DFT results

SrZrNi4P4 [C2/m], -1.5% biaxial strain in the (100) plane / PET-OMat-S (machine-learned potential) / E_strain 4.402 meV/atom / mean in-plane stress (negative in compression) -3.412 GPa
ordered Hf₀.₅Ti₀.₅SnO₄ [C2/m] / LAK / direction-averaged hole mass mh (harmonic mean) 1.724 m_0
FeIr [R-3m], +3% biaxial strain in the (0001) plane / GGA-PBEsol / unit cell dimension a 2.731 Å / cell parameter along the c axis 12.44 Å / ρ 15.39 g/cm³ / mean nearest-neighbor separation 2.604 Å / minimum first-shell coordination distance d_min of Fe 2.604 Å / maximum first-shell bond length around iron 2.731 Å
HfO₃Pb [P4mm] / revTPSS / V/N 14 Å³ per atom [expt.: HfO3Pb (Pbam): volume 13.97 Å³/atom (diffraction)]
Lu₂O₇Pb₂ [C2/m] / r²SCAN+rVV10 / lowest zone-center optical phonon frequency (negative if imaginary) -137.7 cm-1
Fe2Co3PtNi2 [Pmmm] / LDA / DOS within ~0.2 eV of EF 0.878 states/eV per atom / degree of spin polarisation around EF -34.83 % / maximum local spin moment 2.622 μB
MoN₂Nb [P4/mmm] / r²SCAN / DOS within ~0.2 eV of EF 0.578 states/eV per atom
PdPt3Ge2Si2 [Pm], on the lattice of PdNi3Ge2Si2 / GGA-PBE / mean nearest-neighbor separation 2.396 Å / Pt-site bond length averaged over the 10 nearest neighbours 2.595 Å
NNbO [I4₁md], +2% [110] uniaxial strain / GGA-PBE / V/N 13 Å³ per atom [expt.: unstrained NNbO (P21/c): volume 10.65 Å³/atom (diffraction)]
RhCoCuNi [C2] / GGA-PBEsol (remark: doubtful: it includes the strain energy of another functional's geometry) / energy relative to the Pmm2 ordering with 50% unlike pairs -18.14 meV/atom
Al₂P₇Sc₅ [C2/m] / SevenNet-l3i5 (machine-learned potential) / lowest zone-center optical phonon frequency (negative if imaginary) -25.71 cm-1
CaMn₄Pd [Cmc2₁] / GGA-PBE / maximum local spin moment 3.600 μB
CrCsLaO₄ [P4/nmm] / r²SCAN / total magnetic moment per atom 0.0 μB per atom
CoMnRu₂ [P3m1] / LDA (VWN) / total magnetic moment per atom 0.0 μB per atom
Y3In2Al2GaN8 [Cm], +1.2% uniaxial strain along [100] / PET-OMAD-S (machine-learned potential) / V/N 12 Å³ per atom
As₃B₄In₄Sb₅ [Pmm2] / GGA-PBEsol / unit cell dimension a 3.918 Å / b-axis length 3.960 Å / cell parameter along the c axis 24.10 Å / ρ 5.934 g/cm³ / mean nearest-neighbor separation 2.373 Å
MgP₂Si [Pna2₁] / PET-MAD-S 1.6 (machine-learned potential) / V/N 21 Å³ per atom [expt.: MgP2Si (I-42d): volume 20.65 Å³/atom (diffraction)]
Hf₂O₈ScTa [I4̄], ε_biax = +2% in the (001) plane / GGA-PBEsol / lowest zone-center optical phonon frequency (negative if imaginary) 62.29 cm-1 / ⟨ε∞⟩ 5.347 / isotropically averaged refractive index n(λ → ∞) 2.312 / signed birefringence (nε − nω) -0.130
ordered W₀.₂₅Mo₀.₇₅SSe [P3m1], ε_biax = -1.2% in the (0001) plane / GFN1-xTB (tight binding) (remark: doubtful: it relaxed to a cell whose proportions differ from the given one's by over 8%) / E_strain 3.134 meV/atom / mean in-plane stress (negative in compression) -2.279 GPa
N₃TaW₂ [Amm2], ε_biax = +3% in the (100) plane / GGA-PBEsol / maximum first-shell bond length around tantalum 2.227 Å / strain perpendicular to the (100) plane -1.862 %
SeTeW, sheet / PBEsol+SOC / E_vac − E_VBM 4.6 eV
In5P4As [Imm2] / PET-MAD-S 1.6 (machine-learned potential) / V/N 26 Å³ per atom
TiSiC2 [P3m1] / SevenNet-0 (machine-learned potential) / V/N 12 Å³ per atom
wurtzite MgO / PBEsol+D3 / conduction-band effective mass 0.32 m_0
Ag2Cu3NiSn2 [Pm], -1.5% biaxial strain in the (100) plane / WC / DOS within ~0.2 eV of EF 0.369 states/eV per atom
B₄Fe₃Ti [Pm] / GGA-PBE / V/N 9 Å³ per atom
3R graphite (C) / rev-vdW-DF2 / V/N 9 Å³ per atom [expt.: volume 8.74 Å³/atom (diffraction)]
GeO₈Sn₂Zn₂ [C2/m], lattice fixed to that of Cd₂Sn₂GeO₈ / r²SCAN / mean nearest-neighbor separation 1.996 Å / Zn-site bond length averaged over the 4 nearest neighbours 2.035 Å
gamma-CuI [F4̄3m], -2.25% biaxial strain in (111), no Poisson relaxation / r²SCAN / conduction-band effective mass 0.18 m_0 [expt.: unstrained CuI (γ, zincblende, F-43m): electron mass 0.3 m_e]
Ca2Ag2CTe [P-6m2] / LAK (remark: doubtful) / DOS within ~0.2 eV of EF 0.021 states/eV per atom
Al₂Cu₂Ga [P3m1], 2 GPa / GGA-PBEsol / DOS within ~0.2 eV of EF 0.294 states/eV per atom
HfS₂Se₂Sn, sheet / HSE (remark: doubtful: the step to a band edge, which was taken from another method's bands, may not hold here) / CBM depth below vacuum 6.0 eV